DFT results

Formula	Symmetry	experiment	Theory	Static dielectric constant κ
NaBeAlN2	#10	-	r²SCAN	9.4
delafossite LuAgO2	R-3m	-	HSE06	9.7
Cs4Na3Ac7O14	#156	-	r²SCAN	16.7
La2O2(SO4)	#15	-	r²SCAN+D4	14.2
IrSbTe	P213	-	r²SCAN	23.4
RaSrMg2S4	#8	-	r²SCAN+rVV10	11.5
CsCuO2	#63	-	HSE06	7.2
Ca(N3)2	Fddd	-	r²SCAN+rVV10	6.9
double perovskite La2MgSnO6	-	static permittivity 19.7 (powder, Hakki-Coleman microwave resonator)	r²SCAN	21.6
SnO	Pmn21	SnO (tP4, P4/nmm): static permittivity 9.72	r²SCAN+rVV10	11.6
In2(CN2)3	#12	-	r²SCAN	8.9
BaCu2S2	#164	-	r²SCAN+rVV10	14.1
defect chalcopyrite ZnGa2S4	-	-	r²SCAN	8.6
Cs2SrCl4	#139	-	r²SCAN+rVV10	9.8
TlAlO2	#155	-	r²SCAN	27.5
Rb2PbGeBr6	#7	-	r²SCAN	15.8